Simulation summary

Task: estimate the HSE06 result for IrSiV (F-43m).
Answer: theoretical VBM–CBM gap 1.2 eV

Task: estimate the HSE03 result for Zn3PI3 (Pm) (-3.6% uniaxial strain along [100]).
Answer: theoretical VBM–CBM gap 2.8 eV

Task: estimate the HSE06 result for Cd5SSeTe3 (R3m) (-0.8% uniaxial strain along [0001]).
Answer: theoretical VBM–CBM gap 1.0 eV

Q: What does HSEsol+SOC give for Al3As8In5 (R3m)?
A: The theoretical VBM–CBM gap is 0.9 eV.

Task: estimate the evGW0@r²SCAN result for Ba2O3Sr2 (Cmm2).
Answer: theoretical VBM–CBM gap 0.8 eV

Q: What does GW (G0W0 from r²SCAN) give for CaPbSr2Te4 (P2/m) (uniaxial strain ε = +0.5% along [001])?
A: The theoretical VBM–CBM gap is 3.0 eV.

Task: estimate the GGA-PBEsol result for Ge4Si2W3 (C2).
Answer: theoretical VBM–CBM gap 0.0 eV

Q: What does r²SCAN give for rocksalt magnesium selenide (Fm-3m) (uniaxial strain ε = -0.75% along [111])?
A: The theoretical VBM–CBM gap is 2.4 eV.
When unstrained MgSe (zincblende, F-43m) is measured, the band gap is 4.0 eV.

Task: estimate the HSE06 result for F6MnPb (R-3).
Answer: theoretical VBM–CBM gap 4.0 eV

Task: estimate the HSE06 result for MoO12Y6 (R-3) (+3% [11-20] uniaxial strain, lateral dimensions fixed).
Answer: theoretical VBM–CBM gap 3.7 eV

Task: estimate the r²SCAN0 result for NaCd2AlSe3S (Cm).
Answer: theoretical VBM–CBM gap 3.5 eV

Task: estimate the LDA result for MgRhSc (I4mm).
Answer: theoretical VBM–CBM gap 0.0 eV

Q: What does HSE06 give for CN3NbZr3 (Amm2)?
A: The theoretical VBM–CBM gap is 0.0 eV.

Q: What does HSE06 give for TiHfPtSe6 (P312)?
A: The theoretical VBM–CBM gap is 0.9 eV.

Task: estimate the HSEsol result for AsRuZn (P4/nmm).
Answer: theoretical VBM–CBM gap 0.0 eV

Q: What does rMS-RPBEl give for AlAs3Ga4N2 (R3m) (-0.5% equibiaxial strain in (0001))?
A: The theoretical VBM–CBM gap is 0.0 eV.

Q: What does HSE06 give for CaSeSrTe (R3m)?
A: The theoretical VBM–CBM gap is 2.5 eV.

Task: estimate the HSE06 result for In3IrRhTi3 (P-6).
Answer: theoretical VBM–CBM gap 0.0 eV

Task: estimate the HSE06 result for As2In2ORb2 (C2/m).
Answer: theoretical VBM–CBM gap 1.5 eV

Q: What does TPSSh give for chalcopyrite silver aluminum sulfide?
A: The theoretical VBM–CBM gap is 2.8 eV.
Measurements on it find a band gap of 3.13 eV (single crystal, room-temperature gap).

Task: estimate the HSE06 result for Mg2CdZn2O5 (R-3m) (+1.5% uniaxial strain along [1-100]).
Answer: theoretical VBM–CBM gap 3.1 eV

Q: What does HISS+SOC give for Ag4Cl5Na (I4/mmm)?
A: The theoretical VBM–CBM gap is 3.4 eV.

Q: What does MN15 give for AlPSe3 (C2/m)?
A: The theoretical VBM–CBM gap is 3.2 eV.

Task: estimate the SOGGA result for BaF2Mg (R-3m).
Answer: theoretical VBM–CBM gap 0.0 eV